formula & space group & system & method & remark & result & experimental value \\
\hline
orthorhombic RuB₂ & - & - & r²SCAN & without LO-TO splitting & top optical phonon 828 cm⁻¹ & - \\
smithsonite (ZnCO₃) & - & uniaxial strain ε = -2.4% along [0001] & GLLB-SC & - & theoretical band gap 6.52 eV & - \\
V2TaNbO8 & Pm & spins alternating (010) planes & vdW-DF-C09 & - & net moment 0.00 μB per atom & - \\
rhombohedral Co₂PdNi₂ & R3̄m & - & GGA-PBEsol & - & lattice constant a 2.541 Å; lattice constant c 30.68 Å; density 9.922 g/cm³; mean distance to the nearest neighbour 2.449 Å; shortest distance from Ni to its first shell of neighbours 2.426 Å; longest distance from Ni to its first shell of neighbours 2.541 Å & - \\
In2Ge2O7 & Fd-3m & -0.5% biaxial strain in the (110) plane & GGA-PBE & - & volume 10.9 Å³ per atom & unstrained In2Ge2O7 (C2/m): volume = 12.54 Å³/atom (diffraction) \\
monoclinic ordered Ga₀.₇₅Al₀.₂₅As & Pm & (001) plane strained biaxially by +2% & HSE06@PBE & - & theoretical band gap 1.18 eV & Ga0.75Al0.25As (alloy, F-43m): band gap = 1.81 eV (film, 300 K, direct, reflectivity) \\
rhombohedral ordered Cd₀.₅Zn₀.₅Te & R3m & sheared by +3.6% between the [11̄00] and [0001] axes & bond-order (force field) & - & energy relative to the unstrained cell 2.568 meV/atom; shear stress 0.738 GPa & - \\
Ruddlesden-Popper Sr2SnO4 & I4/mmm & -2% biaxial strain in the (100) plane & PBE+D3 & - & hole mass (harmonic mean over directions) 1.323 m_e & - \\
hexagonal GdCu₅ & - & uniaxial strain ε = +1% along [112̄0] & GGA-PBEsol & - & lattice constant a 4.986 Å; lattice constant c 4.012 Å; density 9.069 g/cm³; mean distance to the nearest neighbour 2.536 Å; shortest distance from Cu to its first shell of neighbours 2.464 Å; longest distance from Cu to its first shell of neighbours 2.519 Å & unstrained GdCu5 (CaCu5 type, P6/mmm): a = 5.02, c = 4.12 Å \\
Ga2NAs & R3m & +1.5% uniaxial strain along [1-100] & GGA-PBEsol & - & theoretical band gap 0.00 eV & - \\
orthorhombic MgZnSi₂O₆ & Pmc2₁ & lattice fixed to that of MgZnGe₂O₆ & GGA-PBE & - & mean electron mass 0.28 electron masses & - \\
2H-WSe₂ & P6₃/mmc & (0001) plane strained biaxially by +3% & GFN1-xTB (tight binding) & - & energy relative to the unstrained cell 20.29 meV/atom; mean in-plane stress, positive in tension 5.463 GPa & - \\